DFT results

* In6 S5 Te1, 2D sheet, uniaxial ε = +0.75% along the shortest lattice translation: DFT-PBE (remark: doubtful) ionization potential 6.28 eV
* cubic ZrOS: MACE-MPA-0 (machine-learned potential) volume 15.6 Å³ per atom [expt.: volume 15.40 Å³/atom (diffraction)]
* Cs1 F12 Na3 V2 (P-4m2, #115): PBE+U energy of formation -3.04 eV per atom
* Hf1 Nb1 Si3 Ta1 (I4mm, #107): SevenNet-l3i5 (machine-learned potential) volume 17.8 Å³ per atom
* paraguanajuatite (Bi2Se3), under biaxial strain of +2% in the (0001) plane: GFN1-xTB (tight binding) volume 26.0 Å³ per atom [expt.: unstrained Bi2Se3 (R-3m): volume 28.38 Å³/atom (diffraction)]
* Al1 As1 B1 Sb1 (R3m, #160): DFT-PBE energy of formation 0.03 eV per atom
* Al2 Co1 Mn1 (P4/mmm, #123), (110)-plane biaxial strain: +2.4%, cell clamped out of plane: DFT-r2SCAN density of states within about 0.2 eV of the Fermi level 0.575 states/eV per atom, mean Fermi velocity 4.188 10⁵ m/s, spin polarisation near the Fermi level -4.85 %, largest spin moment on one atom 2.937 μB
* ScTaO4 (Cmmm): SevenNet-l3i5 (machine-learned potential) volume 12.2 Å³ per atom
* Bi1 Br1 S1, 2D sheet: DFT-r2SCAN (remark: without LO-TO splitting) top optical phonon 244 cm⁻¹
* O3 Sr1 Zr1 (Amm2, #38): PW91 calculated band gap 3.44 eV
* Mn2 Na1 O6 Sb1 (P4mm, #99): PBE+U volume 11.8 Å³ per atom
* Sb4 Se1 Te1 (P-3m1, #164), +2.25% [0001] uniaxial strain: PET-OMat-S (machine-learned potential) energy relative to the unstrained cell 1.623 meV/atom, uniaxial stress, positive in tension 0.778 GPa
* Ge1 Sc2 Se2 Te2 (Imm2, #44), under biaxial strain of -1% in the (001) plane: DFT (LDA) (remark: doubtful) longest distance from Te to its first shell of neighbours 2.930 Å
* brucite-type CdH2O2, under uniaxial strain of +4.5% in the [11-20] direction, other dimensions fixed: r2SCAN+rVV10 mean electron mass 0.33 electron masses
* C1 Mo1 N1 Ta1 (P3m1, #156): DFT-PBE lattice constant a 2.934 Å, lattice constant c 5.784 Å, density 11.66 g/cm³, mean distance to the nearest neighbour 2.199 Å, shortest distance from N to its first shell of neighbours 2.216 Å, longest distance from N to its first shell of neighbours 2.255 Å
* Hf1 Si4 Ta2 Ti1 (R3m, #160): MACE-MPA-0 (machine-learned potential) shear modulus (Hill average) 69.66 GPa, Young's modulus (Hill average) 175.3 GPa, elastic constant C11 207.0 GPa, elastic constant C12 50.83 GPa, elastic constant C13 99.15 GPa, elastic constant C33 176.8 GPa
* Hf1 Si4 Ti1 V2 (Pm, #6): DFT-PBE volume 14.7 Å³ per atom
* Hf1 O6 Pb2 Ti1 (P4/mmm, #123): DFT-PBE energy of formation -2.35 eV per atom
* Pb2SSe (P4/nmm): DFT (LDA) (remark: without LO-TO splitting) top optical phonon 192 cm⁻¹
* wurtzite InP (P6_3mc, #186): PBE0 calculated band gap 1.95 eV [expt.: InP (P63mc): band gap 1.42 eV (nanostructure, 300 K, photoluminescence)]
* PbFCl-type LaOCl, under biaxial strain of +3% in the (001) plane: DFT-PBEsol energy relative to the unstrained cell 12.48 meV/atom, mean in-plane stress, positive in tension 3.419 GPa
* L10 NiPt (P4/mmm), spins ferromagnetic: DFT-r2SCAN volume 13.1 Å³ per atom
* Ge1 S1, 2D sheet, uniaxial ε = +1.5% along the shortest lattice translation: DFT-PBE (remark: doubtful) lattice constant b 4.424 Å
* BiSbTe3 (Cm): PBE+D3(BJ) volume 31.8 Å³ per atom
* Ga1 In1 S2 (R3m, #160), under biaxial strain of +1% in the (0001) plane: MACE-MPA-0+D3(BJ) (machine-learned potential) lowest optical phonon at the zone centre (negative if imaginary) 65.77 cm⁻¹
* Ge5 Hf1 N8 (I-4, #82): DFT (LDA) volume 11.7 Å³ per atom
* eta-MgZn2 (P63/mmc): DFT-PBEsol volume 15.8 Å³ per atom [expt.: volume 16.23 Å³/atom (diffraction)]
* TiVC2 (R-3m), -2% biaxial strain in the (11-20) plane: PET-OMAD-S (machine-learned potential) volume 9.0 Å³ per atom
* Be2 Cd3 S5 (R3m, #160): PBE+SOC (remark: doubtful: it includes the strain energy of another functional's geometry) energy of formation -0.64 eV per atom
* As1 Ga1 In1 Sb1 (R3m, #160), (0001)-plane biaxial strain: +3%, cell clamped out of plane: DFT (LDA) mean distance to the nearest neighbour 2.636 Å, shortest distance from As to its first shell of neighbours 2.628 Å, longest distance from As to its first shell of neighbours 2.636 Å
* Br1 Cs1 I5 Rb1 Si1 (Imm2, #44): DFT-r2SCAN (remark: doubtful) hole mass (harmonic mean over directions) 0.860 m_e
* Ag3AuCu2Sn2 (Amm2): DFT-PBEsol longest distance from Ag to its first shell of neighbours 3.024 Å